We ran r2SCAN meta-GGA on tantalum substituting for niobium (Ta_Nb) (site 2 of 4) in C2GeNb (P3m1) (8.33% Ta) and found that its lattice constant a is 3.301 Å, its lattice constant c is 22.29 Å, its mean distance from the doped site to its 4 nearest neighbours is 2.064 Å and its change in volume per atom is -0.033 %. When BiMg8 (I4/mmm) is calculated with r2SCAN meta-GGA, the lattice constant a is 9.757 Å and the lattice constant c is 4.428 Å. When Al6CuPd5 (P2/m) is calculated with GGA-PBEsol, the lattice constant a is 4.278 Å, the lattice constant b is 6.049 Å and the lattice constant c is 6.766 Å. When Cr substituting for V in Cs2VF6 (Fm-3m) (1 in 4) is calculated with r2SCAN meta-GGA, the lattice constant a is 8.995 Å, the mean distance from the doped site to its 6 nearest neighbours is 1.876 Å and the change in volume per atom is 0.538 %. When titanium substituting for germanium (Ti_Ge) in Fe3Ge (Pm-3m) (1 in 8) is calculated with GGA-PBEsol (remark: doubtful), the lattice constant a is 3.590 Å, the mean distance from the doped site to its 12 nearest neighbours is 2.570 Å and the change in volume per atom is 0.485 %. When hexagonal HgO is calculated with r2SCAN+rVV10, the lattice constant a is 3.567 Å and the lattice constant c is 8.731 Å. In the lab, it shows a = 3.577, c = 8.681 Å (diffraction). We ran r2SCAN meta-GGA on OS2Y2 (P2_1/c) and found that its lattice constant a is 8.281 Å, its lattice constant b is 6.891 Å and its lattice constant c is 6.865 Å. Experiment gives OS2Y2 (P21/c) a = 8.255, b = 6.885, c = 6.853 Å (293 K, X-ray diffraction, on the paper's own axes). When Ga2Pd4ScZr (P-6m2) is calculated with r2SCAN meta-GGA, the lattice constant a is 4.283 Å and the lattice constant c is 8.565 Å. When iron substituting for nickel (Fe_Ni) in CuGa2Ir4Ni (P4/mmm) (1 in 4) is calculated with GGA-PBEsol, the lattice constant a is 4.203 Å, the lattice constant c is 5.959 Å, the mean distance from the doped site to its 8 nearest neighbours is 2.574 Å and the change in volume per atom is 0.393 %. When phosphorus substituting for sulfur (P_S) (site 3 of 4) in ordered TiSnS2.5Se1.5 (Cm) (1 in 10) is calculated with r2SCAN meta-GGA, the lattice constant a is 12.59 Å, the lattice constant b is 7.520 Å, the lattice constant c is 7.056 Å, the mean distance from the doped site to its 3 nearest neighbours is 2.558 Å and the change in volume per atom is 0.187 %. When CrIr5PdRh (P4/mmm) is calculated with r2SCAN meta-GGA, the lattice constant a is 3.829 Å, the lattice constant c is 7.681 Å, the density is 18.03 g/cm³, the mean distance to the nearest neighbour is 2.682 Å, the mean distance from Rh to its 12 nearest neighbours is 2.685 Å and the mean distance from Ir to its 12 nearest neighbours is 2.715 Å. We ran r2SCAN meta-GGA on KS (P-62m) and found that its lattice constant a is 8.510 Å, its lattice constant c is 5.839 Å, its density is 1.936 g/cm³, its mean distance to the nearest neighbour is 2.655 Å and its mean distance from K to its 6 nearest neighbours is 3.221 Å. As measured, it has a = 8.49, c = 5.84 Å (X-ray rotation and powder photographs) and a density of 1.973 g/cm³. We ran GGA-PBEsol on germanium substituting for arsenic (Ge_As) (5-fold site) in ordered BaAg2Sb0.5As1.5 (C222) (1 in 9) and found that its lattice constant a is 6.497 Å, its lattice constant b is 6.479 Å, its lattice constant c is 11.09 Å, its mean distance from the doped site to its 5 nearest neighbours is 2.621 Å and its change in volume per atom is 0.004 %. When Ni substituting for Ag in Au3Ag2In3 (P63/mcm) (1 in 8) is calculated with r2SCAN meta-GGA, the lattice constant a is 8.061 Å, the lattice constant c is 5.749 Å, the mean distance from the doped site to its 14 nearest neighbours is 3.018 Å and the change in volume per atom is -1.571 %. We ran r2SCAN meta-GGA on niobium substituting for tantalum (Nb_Ta) in C4Ta2Ti3 (C2/m) (1 in 6) and found that its lattice constant a is 10.21 Å, its lattice constant b is 3.108 Å, its lattice constant c is 7.532 Å, its mean distance from the doped site to its 4 nearest neighbours is 2.167 Å and its change in volume per atom is 0.137 %. We ran r2SCAN meta-GGA on molybdenum substituting for titanium (Mo_Ti) (site 2 of 3) in Pt3Ti4 (R-3) (1 in 16) and found that its lattice constant a is 12.01 Å, its lattice constant c is 5.319 Å, its mean distance from the doped site to its 14 nearest neighbours is 2.888 Å and its change in volume per atom is -0.203 %. We ran HSE06 hybrid DFT on germanium substituting for aluminum (Ge_Al) in AlB3CaO7 (Cmme) (1 in 4) and found that its lattice constant a is 7.957 Å, its lattice constant b is 11.75 Å, its lattice constant c is 4.425 Å, its mean distance from the doped site to its 6 nearest neighbours is 2.048 Å and its change in volume per atom is 1.868 %. When scandium substituting for zirconium (Sc_Zr) in Al4NbZr (F-43m) (1 in 4) is calculated with r2SCAN meta-GGA, the lattice constant a is 7.367 Å, the mean distance from the doped site to its 16 nearest neighbours is 3.098 Å and the change in volume per atom is 0.143 %. We ran r2SCAN meta-GGA on CaCo4Ge4La (P4/mmm) and found that its lattice constant a is 3.980 Å and its lattice constant c is 10.41 Å. When gold substituting for iron (Au_Fe) in Heusler Fe2MnSi (1 in 16) is calculated with GGA-PBEsol, the lattice constant a is 5.573 Å, the mean distance from the doped site to its 8 nearest neighbours is 2.526 Å and the change in volume per atom is 2.797 %. When arsenic substituting for lead (As_Pb) (6-fold site) in O4Pb3 (P4_2/mbc) (1 in 12) is calculated with r2SCAN meta-GGA, the lattice constant a is 8.803 Å, the lattice constant c is 6.581 Å, the mean distance from the doped site to its 6 nearest neighbours is 1.867 Å and the change in volume per atom is -2.955 %. When AuCu3 (P6_3/mmc) is calculated with r2SCAN meta-GGA, the lattice constant a is 5.295 Å and the lattice constant c is 4.290 Å. When TiNiCuZn (F-43m) is calculated with GGA-PBEsol, the lattice constant a is 5.849 Å. We ran r2SCAN meta-GGA on P substituting for Si in alpha-cristobalite SiO2 (P41212) (1 in 16) and found that its lattice constant a is 4.995 Å, its lattice constant c is 6.965 Å, its mean distance from the doped site to its 4 nearest neighbours is 1.537 Å and its change in volume per atom is 0.999 %.